First-principles data

DFT (LDA) run on cubic Fe2Th [Fd-3m], spin polarisation off finished: volume = 15 Å³/atom; vs expt.: Fe2Th (I4/mmm): volume = 26.69 Å³/atom (diffraction)
MACE-MPA-0 (machine-learned potential) run on NaCl-type lutetium monosulfide finished: volume = 20 Å³/atom; vs expt.: volume = 18.85 Å³/atom (diffraction)
DFT-PBEsol run on cubic perovskite rubidium trifluorozincate, biaxially strained by +1% in the (110) plane finished: volume = 14 Å³/atom; vs expt.: unstrained RbZnF3 (P63/mmc): volume = 14.50 Å³/atom (diffraction)
MACE-MPA-0 (machine-learned potential) run on C15 yttrium dialuminide finished: volume = 20 Å³/atom